DFT results

PBEsol run on monoclinic As1 Ba1 Br1 in No. 9, (010) face, 9.8-Å-thick slab (remark: doubtful: the cells may differ in a second way, such as a distortion that only some of them made, so their differences needn't come from the stated change) finished: mean distance to the nearest neighbour = 2.843 Å, distance between the film's outermost nuclei = 9.288 Å, shortest distance between two atoms = 2.278 Å
PET-OMat-S (machine-learned potential) run on NaAlGe in P4/nmm finished: formation energy = -0.20 eV/atom
PET-MAD-S 1.6 (machine-learned potential) run on orthorhombic Ge2 Si4 V1 W2 in No. 69 finished: volume = 13.7 Å³/atom
MACE-MPA-0 (machine-learned potential) run on orthorhombic Ge2 Hf1 O16 Si2 Sn3 in No. 25 finished: bulk modulus = 209 GPa
PBEsol run on hexagonal Hf1 N4 Zr3 in No. 187, (11-20) face, 7.9-Å-thick slab finished: calculated band gap = 0.00 eV
SCAN run on rhombohedral Ge1 Si1 Sn2 in No. 160 finished: formation energy = 0.11 eV/atom
PBE run on orthorhombic C5 Hf1 Mo1 Nb2 Ta1 in No. 44 finished: volume = 11.3 Å³/atom
PBEsol run on alpha-quartz SiO2 in P3221, (0001) surface, 9.2 Å film (remark: doubtful: it includes the strain energy of another functional's geometry) finished: surface energy = 2.35 J/m2; vs measured: SiO2 (quartz, P3121): mean surface energy = 0.78 J/m² (powder)
LDA run on WMoN in I-4m2, neutral Mo-on-W antisite, 30-atom cell finished: density of states within about 0.4 eV of the Fermi level = 0.629 states/eV per atom
SevenNet-0 (machine-learned potential) run on RuCuAl4 in R-3m, Ge substituting for Al (4-fold site), 1 in 16 finished: substitution energy = 0.28 eV
PBE run on Ga5PAs2Sb2 in R3m, (11-20) surface, 6.2 Å film finished: calculated smallest direct gap = 0.347 eV
PBEsol run on trigonal Al2 Ni3 Ti1 in No. 164, (11-20) face, 4.1-Å-thick slab finished: surface energy = 1.94 J/m2
PBEsol run on rhombohedral Hf1 N2 Zr1 in No. 166, (10-10) face, 3.7-Å-thick slab finished: density of states within about 0.2 eV of the Fermi level = 0.490 states/eV per atom
PBE run on Ca2GaSn in Amm2, (010) surface, 9.1 Å film finished: density of states within about 0.2 eV of the Fermi level = 0.456 states/eV per atom
SevenNet-0 (machine-learned potential) run on defect chalcopyrite CdGa2Te4, neutral cadmium vacancy defect, vs. pure elements, 35 atoms/cell finished: formation energy = 1.46 eV
PET-OMat-S (machine-learned potential) run on diamond-cubic Ge finished: bulk modulus = 56 GPa; vs measured: bulk modulus = 77 GPa (diamond cubic)